We ran PBEsol on Cu2MnAl Heusler alloy (Fm-3m) and found that its formation energy is -0.08 eV/atom.
When BiCu2BS4 (I-42m, #121) is calculated with HSE06, the theoretical least direct gap is 0.96 eV.
As measured, PbClF (P4/nmm) has a band gap of 5.2 eV (single crystal, reflection spectroscopy). We ran DD-RSH-CAM with spin-orbit coupling on matlockite PbClF and found that its theoretical band gap is 5.10 eV.
When Tl2Cd3Te4 (P4_2/nnm, #134) is calculated with r2SCAN+rVV10, the magnetic moment is 0.00 μB/atom.
We ran PBE on BeB2H2 (P-3m1, #164) and found that its theoretical band gap is 0.00 eV.
We ran rev-vdW-DF2 on TaOsSb (F-43m, #216) and found that its magnetic moment is 0.00 μB/atom.
We ran r2SCAN+U+V (U and V by linear response) on Ba5Mn2Te2F10 (R-3m, #166) (element: Mn) and found that its largest moment of an atom by r2SCAN+U+V is 4.57 μB.
We ran r2SCAN on perovskite CsCaH3 (Pm-3m, #221) and found that its density is 3.00 g/cm³, its energy above competing phases is 6 meV/atom and its cohesive energy is 2.46 eV/atom.